Computed values

[r²SCAN+D3(BJ)] BiSeBr (space group P6_3mc, #186), freestanding sheet, number of layers: 2 (remark: doubtful): ionization energy = 6.76 eV
[DFT-LDA] LiNbO3-type MgTiO3 (space group R3c), (11-20) surface, 5.1 Å film: ionization energy = 6.97 eV
[TM] WMoS3Se (space group P2/m, #10), freestanding sheet, number of layers: 2: ionization energy = 5.65 eV
[DFT (PBEsol)] Ca2Cu2AsSb (space group P-6m2, #187), (11-20) surface, 6.4 Å thin film: ionization energy = 4.19 eV
[DFT (PBEsol)] RbZnP (space group P63/mmc), (11-20) surface, 10.1 Å film: ionization energy = 3.62 eV
[r2SCAN meta-GGA] blossite (Cu2V2O7), (010) surface, 5.1 Å thin film (remark: not the ground state): ionization energy = 7.29 eV
[r²SCAN+D3(BJ)] HBiSe2O6 (space group Cmc2_1, #36), freestanding sheet, number of layers: 2 (remark: doubtful: the cell may not be fully relaxed): ionization energy = 6.10 eV
[DFT (PBEsol)] delafossite ScAgO2 (space group R-3m), (11-20) surface, 8.0 Å film: ionization energy = 4.74 eV
[r2SCAN meta-GGA] Mg2Si (space group Fm-3m), (311) surface, 11.4 Å film: ionization energy = 3.71 eV
[r²SCAN+rVV10] PbMn2Cl6 (space group P-31m, #162), (11-20) surface, 9.7 Å thin film: ionization energy = 6.43 eV
[SG4] gamma-TeO2 (space group P212121), (100) surface, 8.6 Å film: ionization energy = 6.48 eV
[r2SCAN meta-GGA] rock-salt LiI, (110) surface, 6.3 Å thin film: ionization energy = 5.79 eV; vs experiment: LiI (Fm-3m): ionisation energy 7.3 eV (photoemission threshold)
[PBEsol+D3(BJ)] KSbF6 (space group Fm-3m, #225), (001) surface, 9.0 Å thin film: ionization energy = 9.52 eV
[HSEsol] BaAs2P (space group C2/m, #12), (001) surface, 9.0 Å thin film: ionization energy = 2.58 eV
[DFT (PBEsol)] SrAgTaS4 (space group P2_1/m, #11), (001) surface, 7.7 Å thin film: ionization energy = 5.83 eV
[r²SCAN+D3(BJ)] CdHgZnS3 (space group P2_1, #4), (100) surface, 18.1 Å thin film: ionization energy = 6.06 eV
[DFT (PBEsol)] ZrGeO4 (space group I4_1/a, #88), (101) surface, 8.8 Å thin film: ionization energy = 6.17 eV
[r²SCAN+D3(BJ)] KYO2 (space group P6_3/mmc, #194), (11-20) surface, 3.4 Å thin film: ionization energy = 3.98 eV
[r²SCAN+D3(BJ)-ATM] barite (BaSO4), (100) surface, 8.8 Å thin film: ionization energy = 6.30 eV
[r2SCAN meta-GGA] Ba3In2Bi4 (space group C2/m), (010) surface, 4.9 Å film: ionization energy = 3.03 eV
[WC] ordered Zr0.5Ti0.5O2 (space group P2_1, #4), (001) surface, 15.3 Å thin film: ionization energy = 3.95 eV
[r2SCAN meta-GGA] Bi2O2Se (space group C2/c, #15), (100) surface, 16.5 Å thin film: ionization energy = 4.61 eV; vs experiment: Bi2O2Se (I4/mmm): ionisation energy 5.1 eV (n-type, valence band level)
[r²SCAN+D3(BJ)] ordered In0.75Ga0.25Se (space group Pm, #6), freestanding sheet, number of layers: 2 (remark: doubtful): ionization energy = 5.98 eV
[rev-vdW-DF2] BaCuBSe3 (space group C2/m, #12), (100) surface, 15.4 Å thin film (remark: doubtful: the cells may differ in a second way, such as a distortion that only some of them made, so their differences needn't come from the stated change): ionization energy = 3.87 eV
[DFT (PBEsol)] MgTl2SiTe4 (space group I-42m, #121), (100) surface, 12.5 Å thin film: ionization energy = 5.29 eV
[DFT (PBEsol)] B4PAs2Sb (space group R3m), (11-20) surface, 6.8 Å film: ionization energy = 5.17 eV
[r²SCAN+D3(BJ)] GeSiO4 (space group P-421m), (001) surface, 5.6 Å film: ionization energy = 8.39 eV
[DFT (PBEsol)] orthorhombic SrSnO3 (space group Pnma), (001) surface, 11.4 Å film: ionization energy = 6.02 eV; vs experiment: SrSnO3 (Pnma): ionisation energy 8.024 eV (film, 11 nm, in situ UPS)
[rVV10] HgPF6Br (space group P1), sheet, 1 layer (remark: doubtful): ionization energy = 9.89 eV
[HSE06 hybrid DFT] KTlCl4 (space group I4_1/a, #88), (001) surface, 7.5 Å thin film: ionization energy = 8.65 eV
[vdW-DF] cuprite (Cu2O), (311) surface, 6.4 Å thin film: ionization energy = 4.78 eV; vs experiment: Cu2O (Pn-3m): ionisation energy 5.4 eV
[DFT-LDA] HgS (space group Pmn2_1, #31), (100) surface, 15.3 Å thin film: ionization energy = 5.70 eV; vs experiment: HgS (phase not stated): ionisation energy 5.9 eV (photoelectric threshold)